DFT results

Zr8AgAuIn2 (space group C2/m, No. 12), +3% biaxial (001) strain at constant perpendicular cell length / r2SCAN (remark: doubtful) / E(ε) − E(0): 22.88 meV per atom
Ag2LiSbTe4 (space group I-42m) / PBEsol / E_f: -0.13 eV atom⁻¹
Y3IrZn2 (space group P4/mmm, No. 123) / PBEsol / volume: 21.0 Å³ per atom
ordered MgTe0.5Se0.5 (space group P4/nmm, No. 129), 2/2 superlattice / PET-OMAD-S+D3(BJ) (machine-learned potential) / bulk modulus B: 58 GPa
CuNi2Al3 (space group P4/mmm) / r2SCAN / elastic stiffness coefficient c33: 214.5 GPa / elastic stiffness coefficient c44: 127.5 GPa / ν_VRH: 0.296
LuScV2O8 (space group I-4) / PET-OMat-S (machine-learned potential) / elastic stiffness coefficient c44: 43.10 GPa / ν_VRH: 0.355 / longitudinal sound speed in the polycrystalline material: 6.239 km/s / transverse wave speed c_T in a polycrystalline solid: 2.957 km/s / θ_D^el: 442.7 K
copper(II) metasilicate (space group Pmma, No. 51) / HSE06+D3(BJ) (remark: not the ground state) / maximum site-projected spin moment: 0.777 μB
Hf3Te2SH3Br3 (space group Cm, No. 8) / HSE06+D3 / formation energy referenced to the R3m phases of HfSHBr and HfTeHBr: 0.288 meV per atom
Y2Ag3Pt3P2 (space group Fmm2, No. 42) / HSE06 / volume: 18.5 Å³ per atom
B1 indium(III) arsenide, (001) biaxial strain, ε = -2% / PBEsol / volume: 21.8 Å³ per atom [experiment: unstrained InAs (F-43m): volume 27.79 Å³/atom (diffraction)]
SiO2 (space group P21/c) / r2SCAN (remark: without LO-TO splitting) / ω_max(Γ): 1214 1/cm [experiment: SiO2 (P42/mnm): highest zone-centre phonon 966.2 cm⁻¹ (Raman)]
ScTi3N4 (space group Cmmm) / PBEsol / bulk resistivity at room temperature: 18.4 μΩ·cm
Sc3Au2Zn3 (space group P-62m, No. 189) / HSE06 / E_f: -0.53 eV atom⁻¹
In4GaNAs4 (space group I-4) / PBEsol / elastic stiffness coefficient c44: 42.82 GPa / ν_VRH: 0.299 / Vickers hardness H_V from an empirical formula: 4.809 GPa / longitudinal sound speed in the polycrystalline material: 4.359 km/s / transverse wave speed c_T in a polycrystalline solid: 2.335 km/s / θ_D^el: 269.3 K
BaCuSn (space group P-6m2) / LDA / volume: 28.0 Å³ per atom
V2NiSi2 (space group P4/mbm, No. 127) / HSE06 / elastic stiffness coefficient c33: 265.7 GPa / elastic stiffness coefficient c44: 159.8 GPa / ν_VRH: 0.258 / longitudinal sound speed in the polycrystalline material: 7.864 km/s / transverse wave speed c_T in a polycrystalline solid: 4.492 km/s / θ_D^el: 644.3 K